Calculated properties

Within PW91, CuPt-ordered GaP0.5As0.5(11-20) in R3m (film thickness 5.9 Å) is found to have an ionization potential of 5.2 eV.
Within HSE06@PBE, scrutinyite-type SnO2(001) (film thickness 5.3 Å) is found to have an ionization potential of 8.6 eV. As measured, SnO2 (P42/mnm) has an ionisation energy of 7.9 eV (valence band maximum relative to vacuum).
The (110) surface of cubic cesium platinum hydride (Cs2PtH6) in Fm-3m (film thickness 9.4 Å) was studied in PBEsol, where its ionization potential equals 5.2 eV.
The (11-20) surface of Al2AsSb in P3m1 (4.2 Å film) was studied in HSE06@PBE, where its ionization potential equals 5.8 eV.
Within PBE, the (11-20) surface of trigonal cadmium mercury zinc sulfide (CdHgZnS3) in P3m1 (film thickness 4.1 Å) is found to have an ionization potential of 5.9 eV.
Within PBE+D3, an ultrathin sheet of AlBN2 is found to have an ionization potential of 5.4 eV.
The (10-10) surface of 4H-SiC in P63mc (8.1 Å film, hydrogen-capped) was studied in PBE, where its ionization potential equals 5.0 eV.
A sheet of In6Se5S in Cm (2 layers) was studied in HSE06@PBE (remark: doubtful), where its ionization potential equals 6.1 eV.
A sheet of AlNbN2Br2 in Pm (2 layers) was studied in RPBE (remark: doubtful), where its ionization potential equals 5.4 eV.
The (010) surface of CdHg2Te3 in Imm2 (6.9 Å film) was studied in HSE06+D3(BJ), where its ionization potential equals 5.5 eV.
An ultrathin sheet of ordered AlSe0.5S0.5 was studied in PBE (remark: doubtful), where its ionization potential equals 6.0 eV.
A sheet of WMoTe4 in Cm (1 layer) was studied in PBE0@PBE, where its ionization potential equals 5.3 eV.
The (11-20) surface of rhombohedral scandium oxide (Sc2O3) in R3m (film thickness 8.5 Å) was studied in PBEsol, where its ionization potential equals 5.2 eV.
A sheet of WMoO6 in Pm (1 layer) was studied in r2SCAN+rVV10 (remark: doubtful), where its ionization potential equals 9.2 eV.
The (11-20) surface of Al2PAs in P3m1 (5.9 Å film) was studied in PBEsol, where its ionization potential equals 5.6 eV.
Within PBE, a film, in (11-20) orientation, of ordered Cd0.5Zn0.5Te (film thickness ~9 Å, {110}-oriented with respect to the parent cubic axes, Se in place of the outermost Te) is found to have an ionization potential of 5.4 eV.
The (100) surface of Ag3PS4 in Pmn21 (7.5 Å film) was studied in PBEsol, where its ionization potential equals 5.7 eV.
Within LDA, the (0001) surface of ilmenite-type ZnSnO3 in R-3 (14.3 Å film) is found to have an ionization potential of 7.3 eV.
tetragonal HfSrO3(100) (film thickness 8.6 Å) was studied in PBEsol, where its ionization potential equals 6.0 eV.
Within HSE06@PBE, a sheet of WMoS4 in Cm (1 layer) is found to have an ionization potential of 6.0 eV.
An ultrathin sheet of monoclinic SnSSe in Cm (2 monolayers) was studied in LDA (remark: doubtful), where its ionization potential equals 6.2 eV.
Within PBE, the (11-20) surface of trigonal sodium copper chloride (NaCuCl2) in P3m1 (film thickness 6.1 Å) is found to have an ionization potential of 4.8 eV.
Within rSCAN, K2NiF4-type MnK2F4(001) (film thickness 19.7 Å) is found to have an ionization potential of 2.3 eV.
An ultrathin sheet of monoclinic As2Se3 (2 monolayers) was studied in PBE0@PBE, where its ionization potential equals 6.2 eV.
The (11-20) surface of MgSiN2 in R-3m (5.7 Å film) was studied in LDA, where its ionization potential equals 5.0 eV.
The (11-20) surface of GeSiCSn in P3m1 (3.7 Å film) was studied in LDA, where its ionization potential equals 5.0 eV.
The (110) surface of B2 KCl in Pm-3m (13.6 Å film) was studied in PBE, where its ionization potential equals 5.6 eV. When KCl (Fm-3m) is measured, the ionisation energy is 8.6 eV (slow-electron absorption).
Within r²SCAN, monoclinic TaInO4(010) (film thickness 11.6 Å) is found to have an ionization potential of 7.3 eV.
Within r²SCAN, an ultrathin sheet of trigonal Pd3P2S8 in P-3m1 (1 monolayer) is found to have an ionization potential of 6.7 eV.
Within PBE, the (110) surface of tetragonal sodium carbide (NaC) in I41/acd (film thickness 12.0 Å) is found to have an ionization potential of 4.9 eV.
Within LDA, an ultrathin sheet of rhombohedral Bi2Te3 (1 monolayer) is found to have an ionization potential of 5.4 eV. Experiment gives Bi2Te3 (R-3m) an ionisation energy of 5.3 eV (photoemission threshold).
An ultrathin sheet of γ-GaSe in R3m (1 monolayer) was studied in PBEsol+D3(BJ), where its ionization potential equals 5.9 eV. When GaSe (P-6m2) is measured, the ionisation energy is 5.4 eV (ultraviolet photoemission in ultrahigh vacuum).